DFT results

Formula  Space group  System  observed  Theory  Result
ordered MoTe0.5S1.5  Cm  -  -  PBE+D3(BJ)  lattice constant a 25.90 Å; lattice constant b 3.231 Å; lattice constant c 5.560 Å; density 6.065 g/cm³; mean distance to the nearest neighbour 2.450 Å; β of the conventional cell 102.0 °
MgO  Fm-3m  -  a = 4.21 Å (NaCl type, 273 K, regression of lattice parameter data, value at 0 C)  r²SCAN  lattice constant a 4.195 Å
PbSO3  P21/m  -  a = 4.542, b = 5.333, c = 6.413 Å (single crystal, X-ray diffraction, on the paper's own axes), density = 6.37 g/cm³ (scotlandite)  GGA-PBEsol  lattice constant a 4.480 Å; lattice constant b 5.323 Å; lattice constant c 6.309 Å; density 6.590 g/cm³; mean distance to the nearest neighbour 1.750 Å; β of the conventional cell 105.8 °
Ru7B3  P63mc  C substituting for B, 8.33% C  -  r²SCAN  lattice constant a 7.464 Å; lattice constant c 4.711 Å; mean distance from the doped site to its 6 nearest neighbours 2.114 Å; change in volume per atom -0.045 %
ordered WSe1.5Te0.5  P3m1  vanadium substituting for tungsten (next to 6 Se), doped with 12.5% vanadium  -  rev-vdW-DF2  lattice constant a 3.369 Å; lattice constant c 13.17 Å; mean distance from the doped site to its 6 nearest neighbours 2.508 Å; change in volume per atom -0.763 %
ordered Mg0.5Zn0.5O  R-3m  fluorine substituting for oxygen (F_O), 1-in-14 replacement  -  GGA-PBE  lattice constant a 3.069 Å; lattice constant c 15.00 Å; mean distance from the doped site to its 6 nearest neighbours 2.291 Å; change in volume per atom 3.172 %
ZrTiMoSi6  P2  Y substituting for Zr, 1 in 4  -  GGA-PBEsol  lattice constant a 4.772 Å; lattice constant b 6.602 Å; lattice constant c 4.776 Å; mean distance from the doped site to its 10 nearest neighbours 2.767 Å; change in volume per atom 1.241 %
In3GaSe3S  P3m1  -  -  PBE+D3(BJ)  lattice constant a 3.920 Å; lattice constant c 16.26 Å